Simulation summary

According to AM05, LaLuNbO8Ta [P2, #3] ((010)-plane biaxial strain: -2%) has a theoretical lowest direct bandgap of 3.626 eV.
According to HSE06@PBE, MgO3Si ilmenite has a theoretical lowest direct bandgap of 7.746 eV. Experiment gives MgO3Si (enstatite, Pbca) a band gap of 8.8 eV (300 K, normal-incidence specular reflectance).
At the HSEsol level, ordered CdSe0.5Te0.5 [R3m, #160] ((0001)-plane biaxial strain: +1.2%) shows a theoretical lowest direct bandgap of 0.883 eV.
At the PBEsol level, Mg2Sb2Yb [P-3m1, #164] (remark: 4f levels left out) shows a theoretical lowest direct bandgap of 1.361 eV.
According to HSE06, GaLaO6Sc2 [R3, #146] has a theoretical lowest direct bandgap of 6.210 eV.
According to HSE06, MgO (+1.5% uniaxial deformation along [110], cell otherwise fixed) has a theoretical lowest direct bandgap of 5.987 eV. Experiment gives unstrained MgO (rocksalt, Fm-3m) a band gap of 7.5 eV (direct).
According to GLLB-SC, GaAl2N3 [Pm] has a theoretical lowest direct bandgap of 4.781 eV. In experiments on GaAl2N3 (alloy, P63mc), the band gap is 4.87 eV (film, optical transmittance and reflectance).
According to HSE06, As2In3P [I-4m2, #119] ((001)-plane biaxial strain: -1.5%) has a theoretical lowest direct bandgap of 0.805 eV. Experiment gives unstrained As2In3P (alloy, F-43m) a band gap of 0.7 eV (0 K, transmission edge and photoluminescence).
According to optB88-vdW, Ge7Si5 [C2, #5] has a theoretical lowest direct bandgap of 0.703 eV.
At the PBEsol level, half-Heusler PtSnTi ((001)-plane biaxial strain: +1.5%) shows a theoretical lowest direct bandgap of 1.451 eV.
According to HSE03, Ge2Sc2Te5 [P-3m1, #164] has a theoretical lowest direct bandgap of 1.021 eV.
At the B3LYP level, Al3As2Sb [Imm2] (+3.38% shear strain between [100] and [001]) shows a theoretical lowest direct bandgap of 2.476 eV.
According to TPSS, ScIn3O6 [P-3m1] has a theoretical lowest direct bandgap of 1.313 eV.
According to r2SCAN, HfO4Si [F-43m, #216] (cell parameters taken from TiSiO4) has a theoretical lowest direct bandgap of 5.464 eV.
At the PBE level, a 2D sheet of InSe shows a theoretical lowest direct bandgap of 1.522 eV.
According to PBEsol, ordered In1.5Al0.5O3 [Cm, #8] has a theoretical lowest direct bandgap of 1.688 eV.
At the LDA level, GeSiO4 [P-3m1] shows a theoretical lowest direct bandgap of 3.434 eV.
At the r²SCANh level, YSc2AlN4 [P2/m] shows a theoretical lowest direct bandgap of 1.259 eV.
At the r2SCAN level, O6PbSrZr2 [Cmmm, #65] (cell parameters taken from BaSrZr2O6) shows a theoretical lowest direct bandgap of 3.620 eV.
According to rSCAN, AlNbO4 [Cmmm, #65] ((001) biaxial strain, ε∥ = +2%, ε⊥ = 0) has a theoretical lowest direct bandgap of 1.810 eV.
At the HSE06@PBE level, InGa2P3 [R3] shows a theoretical lowest direct bandgap of 1.525 eV.
At the PBE level, MgZnO2 [Pmn21] shows a theoretical lowest direct bandgap of 1.810 eV. When MgZnO2 (alloy, P63mc) is measured, the band gap is 4.5 eV (film).
According to HSE06@PBE, C5GeSi5Sn [R3, #146] ((0001)-plane biaxial strain: -2%) has a theoretical lowest direct bandgap of 2.752 eV.
According to PBE, HfPtSe4 [P2/m] (+2% biaxial strain in the (100) plane, other dimensions held) (remark: doubtful: the gap is so narrow that the bands may be crossed or inverted) has a theoretical lowest direct bandgap of 0.594 eV.
According to GW (G₀W₀@LDA), OZn has a theoretical lowest direct bandgap of 2.301 eV. Experimentally, it has a band gap of 3.3 eV (298 K).
At the HSE06@PBE level, a sheet of MoSSe (+0.8% uniaxial strain in its plane, at right angles to a shortest lattice vector) shows a theoretical lowest direct bandgap of 2.227 eV.
At the HSE06@PBE level, CaO6Sn2Sr [P4/mmm, #123] (under an applied pressure of 12 GPa) shows a theoretical lowest direct bandgap of 5.679 eV.
According to PBE, NaLiNb2O6 [R3] (+1.6% biaxial strain in the (0001) plane, other dimensions held) has a theoretical lowest direct bandgap of 3.950 eV.
At the vdW-DF-cx level, BiSe2Tl [R-3m, #166] shows a theoretical lowest direct bandgap of 0.198 eV.
At the GW (G₀W₀@PBE) level, wurtzite AlSb ((11-20)-plane biaxial strain: +1%) shows a theoretical lowest direct bandgap of 1.609 eV. As measured, unstrained AlSb (zincblende, F-43m) has a smallest direct gap of 2.3 eV (0 K, at zone centre).
At the PBE level, BaHf2O6Sr [P4/mmm, #123] ((001) biaxial strain, ε∥ = +2%, ε⊥ = 0) shows a theoretical lowest direct bandgap of 3.809 eV.
According to GW (G₀W₀@PBE), ZrSnO4 [P-3m1] (-0.75% biaxial strain in the (0001) plane) has a theoretical lowest direct bandgap of 3.882 eV.